First-principles data

Compound	Symmetry	Functional	Result	experiment
α-quartz germanium(IV) oxide	P3₁21	vdW-DF3-opt2	cell volume per atom 13.5 Å3/atom	volume 13.54 Å³/atom (298 K, diffraction)
β-sodium tetrahydridoborate	P4₂/nmc	vdW-DF2	lattice parameter along the a axis 4.361 Å; c 5.853 Å	a = 4.332, c = 5.869 Å (10 K, neutron powder diffraction)